Calculated properties

DFT-LDA run on ErMg2Hg3 (P-3m1) finished: G = 22 GPa, Young's modulus (Y) = 60 GPa
r2SCAN+rVV10 run on CsKAs (P63/mmc), (0001) surface finished: surface energy = 0.14 J m-2
Boltzmann equation in r2SCAN+U run on NiGeO₃ (R-3, #148), temperature: 300 finished: mean relative phonon linewidth at 300 K (BTE, r2SCAN+U) = 1.24 %, relative contribution of phonon coherences to the lattice thermal conductivity at 300 K (BTE, r2SCAN+U) = 1.69 %
r2SCAN+rVV10 run on lutetium silver telluride (LuAg₃Te₃) (P-31m, #162) finished: E_form = -0.57 eV/atom
r2SCAN+rVV10 run on NbRhGe (P-62m), (20-21) surface finished: surface energy = 2.22 J m-2
hybrid DFT (HSE06) run on PbP2N4 (Ama2) finished: theoretical band gap = 3.45 eV
DFT (r2SCAN) run on Co-Ga-Al compound CoGa₄Al (I4/mcm, #140), (211)-oriented surface, nonmagnetic calculation finished: surface energy = 1.06 J m-2
r2SCAN+U run on GaCrVO₄Cl (C2/m, #12) finished: E_form = -2.08 eV/atom
DFT (r2SCAN) run on AgPd₂Al₅O₈(OH)₂ (P2/m, #10) finished: reflectance difference between polarizations at 555 nm = 9 points
DFT (r2SCAN) run on gamma-manganese(II) sulfide finished: V/N = 21.4 Å³ per atom [experimental value: MnS (F-43m): volume 21.95 Å³/atom (diffraction)]
an index that was given by hand run on strontium cadmium zinc antimonide (SrCdZnSb₂) (P3m1, #156), gap: HSE06, wavelength: 365, period: 100, width: 30, height: 150 (remark: with an index that was given by hand) finished: TM transmittance of the wire-grid polarizer at 365 nm = 58 %, film refractive index at 365 nm = 4.01, imaginary refractive index k of the film at 365 nm = 2.50
r2SCAN+rVV10 run on HfPtSb (F-43m) finished: plasma frequency ωp along a = 4.07 eV, b-axis plasma energy ħω_p = 4.07 eV, intraband plasma frequency for c-axis polarisation = 4.07 eV, highest Drude plasma frequency along any direction = 4.07 eV
DFT (r2SCAN) run on Bi₅Ge₂O₁₂ (C2/m, #12) finished: V/N = 13.9 Å³ per atom
DFT (r2SCAN) run on L10 MnPd (P4/mmm) finished: maximum atomic magnetic moment μ_max = 4.13 μB, magnetization = 0.00 T, magnitude of the spin polarisation P at the Fermi energy = 0.00 %, FM stabilisation energy against the most favourable competing order = -160 meV per magnetic atom [experimental value: MnPd (CuAuI type, P4/mmm): ordered moment 4.4 μB (for Mn, 298 K, neutron diffraction)]
DFT (r2SCAN) run on CsCuTeSe3 (P213) finished: G = 4 GPa, Young's modulus (Y) = 11 GPa
DFT (r2SCAN) run on InTa₂O₄F₃ (P4mm, #99) finished: net magnetization = 0.00 Bohr magnetons per atom
hybrid DFT (HSE06) run on lithium niobium oxide (Li₃Nb₇O₁₉) (P6₃, #173) finished: theoretical band gap = 4.08 eV
DFT (r2SCAN) run on barium rhenium iridium boride (BaReIrB₂) (I-4m2, #119) finished: theoretical band gap = 0.00 eV
r2SCAN+rVV10 run on GeAs4 (R-3m) finished: V/N = 19.4 Å³ per atom
r2SCAN+rVV10 run on Ti-Nb compound TiNb₂ (P2₁/m, #11) finished: net magnetization = 0.00 Bohr magnetons per atom
rev-vdW-DF2 run on GaSbTe (Pnma, #62) finished: V/N = 30.3 Å³ per atom
DFT (r2SCAN) run on (101) Sn₄As₃Se surface (I4/mmm, #139) finished: surface energy = 0.39 J m-2
r2SCAN+rVV10 run on Be2(NH3)B2N2F4 (P3), (0001) surface finished: surface energy = 0.24 J m-2
Boltzmann equation in r2SCAN+rVV10 run on Sr2AuSb (Fm-3m), temperature: 300 finished: mean fractional phonon linewidth at T = 300 K from r²SCAN Boltzmann transport calculations = 8.80 %